{"compound": "C15 Pt2La", "method": "BEEF-vdW", "net magnetization [μB per atom]": 0.00}
{"compound": "La3Ni", "space_group": "Pnma", "method": "BLYP", "net magnetization [μB per atom]": 0.00}
{"compound": "cerium tetraboride (CeB4)", "space_group": "P4/mbm", "method": "rev-vdW-DF2", "net magnetization [μB per atom]": 0.00}
{"compound": "CdI2-type titanium dichloride", "method": "revPBE+D3", "remark": "in its own antiferromagnetic order", "net magnetization [μB per atom]": 0.00}
{"compound": "rock-salt europium monoxide", "experiment": "saturation moment per atom 3.4 μB (NaCl type, 0 K)", "method": "DFT-r2SCAN", "net magnetization [μB per atom]": 3.48}
{"compound": "tantalum trichloride (TaCl3)", "space_group": "C2/m", "method": "DFT-r2SCAN", "net magnetization [μB per atom]": 0.00}
{"compound": "FeGeO6H6", "space_group": "P1", "method": "RPBE", "net magnetization [μB per atom]": 0.14}
{"compound": "uranium trisilicide (USi3)", "space_group": "Pm-3m", "method": "BLYP", "net magnetization [μB per atom]": 0.00}
{"compound": "GaMnFe2", "space_group": "Fm-3m", "method": "BLYP", "remark": "in its own antiferromagnetic order", "net magnetization [μB per atom]": 0.00}
{"compound": "Ti4Ni2O", "space_group": "Fd-3m", "method": "r²SCANh", "net magnetization [μB per atom]": 0.44}
{"compound": "L12 Pt3Lu", "space_group": "Pm-3m", "method": "OFR2", "net magnetization [μB per atom]": 0.00}
{"compound": "CuBa2TeO6", "space_group": "C2/m", "method": "SCAN", "remark": "in its own antiferromagnetic order", "net magnetization [μB per atom]": 0.00}
{"compound": "cobalt monoboride (CoB)", "space_group": "Pnma", "method": "DFT-HSE06", "net magnetization [μB per atom]": 0.00}
{"compound": "C15 TaCo2", "space_group": "Fd-3m", "method": "vdW-DF-cx", "net magnetization [μB per atom]": 0.20}
{"compound": "cubic Laves phase V2Zr", "method": "r²SCAN+rVV10", "remark": "in its own antiferromagnetic order", "net magnetization [μB per atom]": 0.00}
{"compound": "mcconnellite (cuprous chromite)", "method": "LAK", "net magnetization [μB per atom]": 0.75}
{"compound": "blythite (Mn5Si3O12)", "method": "r²SCAN0", "net magnetization [μB per atom]": 1.15}
{"compound": "Co3Sn2S2", "space_group": "R-3m", "experiment": "saturation moment per atom 0.1243 μB (powder, magnetisation)", "method": "r²SCAN+rVV10", "net magnetization [μB per atom]": 0.14}
{"compound": "cubic Laves phase Co2Hf", "method": "DFT (LDA)", "net magnetization [μB per atom]": 0.00}
{"compound": "Magnéli phase W10O29", "method": "BEEF-vdW", "net magnetization [μB per atom]": 0.00}
{"compound": "L12 Pt3Cr", "experiment": "saturation moment per atom 0.545 μB (Cu3Au type, 0 K, ordered state)", "method": "r²SCAN+rVV10", "net magnetization [μB per atom]": 0.73}
{"compound": "T′-phase neodymium cuprate", "method": "rev-vdW-DF2", "remark": "4f moments left out", "net magnetization [μB per atom]": 0.01}
{"compound": "A15 GaCr3", "space_group": "Pm-3n", "method": "rev-vdW-DF2", "net magnetization [μB per atom]": 0.00}
{"compound": "cerium hexaboride (CeB6)", "space_group": "Pm-3m", "method": "revTPSS", "remark": "in its own antiferromagnetic order", "net magnetization [μB per atom]": 0.00}